Compound  Symmetry  Case  Theory  Remark  Result  measured
Pd2As  P31m  neutral arsenic vacancy (V(As)) (site 2 of 2), 27-atom supercell  r2SCAN  -  average outward breathing displacement of the defect's nearest neighbours -0.075 Å; maximum host-atom displacement 0.223 Å  -
HfSnS4  -  film, in (110) orientation,, ~8 Å slab cut parallel to the {100} planes of the cubic parent structure  PBEsol  -  VBM depth below vacuum 6.2 eV  -
Ta2O5  Pmmn  (010) surface, 6.5 Å film  PBE  -  E_vac − E_CBM 3.6 eV  Ta2O5 (phase not stated): electron affinity = 3.3 eV
(100) InGaN2 surface  Pmn2_1  film 5.0 angstroms in thickness  PBEsol  -  calculated bandgap energy 0.6 eV  In0.5Ga0.5N (alloy, wurtzite, P63mc): band gap = 1.75 eV (film, 295 K, optical absorption)
SnGe7  Amm2  As substituting for Ge (site 2 of 5), 3.57% As  r2SCAN  doubtful  DOS near E_F (about ±0.4 eV) 0.109 states/eV per atom  -
(11-20) ZnSiN2 surface  R3m  film 9.2 angstroms in thickness  HSE06@PBE  -  calculated minimum direct band gap 2.572 eV  -
Y4As2S3  P-6m2  hafnium substitutional on yttrium (Hf(Y)) (10-fold site), site fraction 1/12  PBE  doubtful: it includes the strain energy of another functional's geometry  ΔE_sub 1.6 eV  -
BaCa5  C2/m  -  SevenNet-l3i5 (machine-learned potential)  -  atomic volume 45 A^3/atom  -
PdNiIn3  P3m1  -  r2SCAN  -  DOS near E_F (about ±0.2 eV) 0.283 states/eV per atom  -
KLaRuO4  I4mm  N substituting for O (next to 1 Ru), under +3% of biaxial strain in the (001) plane, 5% N  PBE  -  DOS near E_F (about ±0.4 eV) 0.663 states/eV per atom  -
AgGaSeTe  P3m1  -  PBEsol  -  DOS near E_F (about ±0.2 eV) 0.367 states/eV per atom; average Fermi velocity 6.468 10⁵ m/s  -
2H-WTe2  P6_3/mmc  free-standing 2D crystal, 2-layer stack  SCAN  -  E_vac − E_CBM 3.6 eV  -
alpha-AuTi3  Pm-3m  (111) surface, 7.0 Å film  r2SCAN  -  calculated bandgap energy 0.0 eV  bulk AuTi3 (A15, Pm-3n): band gap = 0 eV (a metal, no gap)
AlGaN2  P3m1  lead substitutional on gallium (Pb(Ga)), site fraction 1/9  HSE06  -  calculated largest spacing between adjacent energy levels near the Fermi level 1.836 eV; calculated energy separation between the highest filled and lowest empty states 0.655 eV; net spin magnetic moment per cell 0.988 μ_B; highest spin moment of any atom 0.203 μ_B  -
(001) NiAl2 surface  Immm  film 16.0 angstroms in thickness  MACE-MPA-0 (machine-learned potential)  -  E_surf 1.3 J/m^2  -
Al5GaP3As3  Cm  -  PET-MAD-S 1.6 (machine-learned potential)  -  polycrystalline longitudinal elastic wave velocity v_l 6.244 km/s; transverse sound velocity v_t of the polycrystalline aggregate 3.602 km/s; θ_D^el 427.1 K  -
LaLuO3  P3m1  (11-20) surface, 5.6 Å film  PBE+D3  -  calculated minimum direct band gap 2.893 eV  LaLuO3 (Pnma): optical gap = 5.6 eV (at an unstated temperature, on a single crystal)
WC-type HfS  -  -  PBE  -  cell parameter a 3.392 Å; length of lattice vector c 3.447 Å; density 10.18 g/cm^3; average nearest-neighbour interatomic distance 2.609 Å; mean separation ⟨d⟩ between hafnium and its 6 closest neighbors 2.609 Å  a = 3.375, c = 3.435 Å (hexagonal)
Mo2WS5Se  P3m1  aluminum substitutional on tungsten (Al(W)), site fraction 1/4  optB88-vdW  doubtful: it includes the strain energy of another functional's geometry  ΔE_sub 2.5 eV  -
(100) Al2Ga3P5 surface  I-4m2  film 3.9 angstroms in thickness  LDA  -  calculated minimum direct band gap 2.013 eV  -
TiSnS4  -  free-standing 2D crystal  PET-MAD-S 1.6 (machine-learned potential)  -  ΔE_f -1.0 eV per atom  -
(0001) α-quartz SiO2 surface  -  film 9.1 angstroms in thickness  WC  doubtful: it includes the strain energy of another functional's geometry  E_surf 2.3 J/m^2  SiO2 (quartz, P3121): mean surface energy = 0.78 J/m² (powder)
(001) rock-salt ZrC surface  Fm-3m  film 18.7 angstroms in thickness  PBEsol  -  DOS near E_F (about ±0.2 eV) 0.121 states/eV per atom  -
Ti3Mo3Al2C4  P3m1  Sn substituting for Al (next to 6 Al and 6 Mo), 25% Sn  r2SCAN  -  DOS near E_F (about ±0.4 eV) 0.442 states/eV per atom  -
Hf2TiSnS4Se4  Cm  -  PBE+D3(BJ)  -  density 5.896 g/cm^3; average nearest-neighbour interatomic distance 2.524 Å; cell parameter a 11.82 Å; lattice constant b 7.321 Å; length of lattice vector c 8.634 Å; lattice angle β of the conventional cell 133.1 deg  -
CoNiAl2  P4/mmm  -  WC  -  net magnetic moment μ 0.1 μ_B/atom  -
Rb2PdC2  P-3m1  -  LDA  doubtful: it includes the strain energy of another functional's geometry  ΔE_f 0.1 eV per atom  -
orthorhombic TiNiSi  Pnma  -  PBEsol  -  DOS near E_F (about ±0.4 eV) 0.556 states/eV per atom  -
(11-20) NiCu3 surface  R-3m  film 7.4 angstroms in thickness  r2SCAN  -  DOS near E_F (about ±0.2 eV) 0.641 states/eV per atom  -
WMo2S6  Cm  sheet, 1 layer  HSE06@PBE  -  calculated minimum direct band gap 2.405 eV  -
Ge3Si3N8  Imm2  -  PBE0  -  calculated largest spacing between adjacent energy levels near the Fermi level 4.235 eV; calculated energy separation between the highest filled and lowest empty states 4.235 eV  -
Zr5CuSn3  P6_3/mcm  -  r2SCAN  -  DOS near E_F (about ±0.4 eV) 0.726 states/eV per atom  -